{"compound": "Ni2AgIn", "space_group": "P-6m2, no. 187", "system": "-1.5% biaxial strain in the (0001) plane", "method": "PBEsol", "mean atomic volume [Å3/atom]": 16}
{"compound": "AgAl", "space_group": "R-3m, no. 166", "system": "-1.2% biaxial strain in the (0001) plane", "method": "PBEsol", "mean atomic volume [Å3/atom]": 16}
{"compound": "BaZrO2", "space_group": "R3m, no. 160", "system": "-1% uniaxial strain along [0001]", "method": "PET-MAD-S 1.6 (machine-learned potential)", "mean atomic volume [Å3/atom]": 20}
{"compound": "Ti2Te3", "space_group": "P-31c, no. 163", "system": "-1.6% uniaxial strain along [0001]", "method": "r²SCAN", "mean atomic volume [Å3/atom]": 25}
{"compound": "ReCu2Cl6", "space_group": "R-3, no. 148", "method": "r2SCAN+rVV10", "remark": "not the ground state", "mean atomic volume [Å3/atom]": 21}
{"compound": "In2AlP3", "space_group": "P3m1, no. 156", "method": "PBEsol", "mean atomic volume [Å3/atom]": 24}
{"compound": "Co2Pd3Si10", "space_group": "I4/mmm, no. 139", "system": "-0.8% biaxial strain in the (001) plane", "method": "PBEsol", "mean atomic volume [Å3/atom]": 14}
{"compound": "Ge5Si2C", "space_group": "P3m1, no. 156", "system": "-1.5% uniaxial strain along [11-20]", "method": "LDA", "mean atomic volume [Å3/atom]": 18}
{"compound": "RbNaO8Br2", "space_group": "R3m, no. 160", "method": "PBE+D3(BJ)", "mean atomic volume [Å3/atom]": 21}
{"compound": "InSbSeTe2", "space_group": "R3m, no. 160", "system": "-1.5% uniaxial strain along [1-100]", "method": "PET-OMat-S+D3(BJ) (machine-learned potential)", "mean atomic volume [Å3/atom]": 29}
{"compound": "MoPt2Si3", "space_group": "Pmc21, no. 26", "system": "+1% biaxial strain in the (001) plane", "method": "PBEsol", "mean atomic volume [Å3/atom]": 15, "experimental value": "unstrained MoPt2Si3 (Pmc21): volume = 14.57 Å³/atom (293 K, diffraction)"}
{"compound": "SbVS4", "space_group": "P-6m2", "system": "spins alternating (10-10) planes", "method": "PBE+D3(BJ)", "mean atomic volume [Å3/atom]": 19}
{"compound": "TiAl3-type TaPd3", "method": "PBE", "mean atomic volume [Å3/atom]": 16, "experimental value": "volume = 15.01 Å³/atom (diffraction)"}
{"compound": "WMo3S6Se2", "space_group": "Cm, no. 8", "system": "at 2 GPa", "method": "GFN1-xTB (tight binding)", "remark": "doubtful: it relaxed to a cell whose proportions differ from the given one's by over 8%", "mean atomic volume [Å3/atom]": 17}
{"compound": "BaSrOSe", "space_group": "P4/mmm, no. 123", "system": "at 4 GPa", "method": "PBE", "mean atomic volume [Å3/atom]": 26}
{"compound": "Ta2Cr2CN3", "space_group": "C2/m, no. 12", "method": "PBE", "mean atomic volume [Å3/atom]": 10}
{"compound": "Ca5Fe2Ge2", "space_group": "Pbam, no. 55", "method": "PBE", "mean atomic volume [Å3/atom]": 25}
{"compound": "rock-salt tin monotelluride", "space_group": "Fm-3m, no. 225", "method": "PET-OMat-S (machine-learned potential)", "mean atomic volume [Å3/atom]": 33, "experimental value": "volume = 31.11 Å³/atom (diffraction)"}
{"compound": "dipotassium sulfide", "space_group": "P63/mmc, no. 194", "method": "PBEsol", "mean atomic volume [Å3/atom]": 28, "experimental value": "K2S (Fm-3m): volume = 33.65 Å³/atom (diffraction)"}
{"compound": "Mo3WS8", "space_group": "Pmm2, no. 25", "system": "-1.6% biaxial strain in the (010) plane", "method": "CHGNet 0.3.0+D3(BJ) (machine-learned potential)", "mean atomic volume [Å3/atom]": 17}
{"compound": "chromium mononitride", "space_group": "I4/mmm, no. 139", "system": "-1% biaxial strain in the (001) plane", "method": "PBEsol", "mean atomic volume [Å3/atom]": 8, "experimental value": "unstrained CrN (Fm-3m): volume = 8.92 Å³/atom (diffraction)"}
{"compound": "wurtzite gallium(III) nitride", "system": "+0.5% biaxial strain in the (0001) plane", "method": "PBE", "mean atomic volume [Å3/atom]": 12, "experimental value": "unstrained GaN (P63mc): volume = 11.52 Å³/atom (diffraction)"}
{"compound": "C", "space_group": "Fd-3m", "method": "PBE", "mean atomic volume [Å3/atom]": 6, "experimental value": "volume = 5.67 Å³/atom (diffraction)"}
{"compound": "Al5P4As", "space_group": "Cm, no. 8", "method": "PET-OMAD-S (machine-learned potential)", "mean atomic volume [Å3/atom]": 21}
{"compound": "MgZnO2", "space_group": "R-3m, no. 166", "system": "-1.5% uniaxial strain along [0001]", "method": "PBE+U+D3(BJ)-ATM", "mean atomic volume [Å3/atom]": 10}
{"compound": "SnSi3Ge4", "space_group": "Pmm2", "system": "-4.5% biaxial strain in the (001) plane", "method": "PET-OMat-S (machine-learned potential)", "mean atomic volume [Å3/atom]": 22}
{"compound": "B1 indium(III) nitride", "system": "at 10 GPa", "method": "optB88-vdW", "mean atomic volume [Å3/atom]": 13, "experimental value": "InN (P63mc) at ambient pressure: volume = 15.39 Å³/atom (diffraction)"}
{"compound": "zinc-blende CdS", "space_group": "F-43m", "system": "-1.5% uniaxial strain along [001]", "method": "PET-OMAD-S (machine-learned potential)", "mean atomic volume [Å3/atom]": 25, "experimental value": "unstrained CdS (F-43m): volume = 24.81 Å³/atom (diffraction)"}
{"compound": "Si2C3", "space_group": "I-4m2, no. 119", "system": "-1.2% uniaxial strain along [001]", "method": "r²SCAN", "mean atomic volume [Å3/atom]": 9}
{"compound": "CaPbPI", "space_group": "Pmm2, no. 25", "method": "PBE", "mean atomic volume [Å3/atom]": 42}
{"compound": "HfPtS2Se2", "space_group": "P-3m1, no. 164", "method": "rev-vdW-DF2", "mean atomic volume [Å3/atom]": 22}
{"compound": "lanthanum dialuminide", "space_group": "P6/mmm, no. 191", "method": "LDA", "mean atomic volume [Å3/atom]": 23}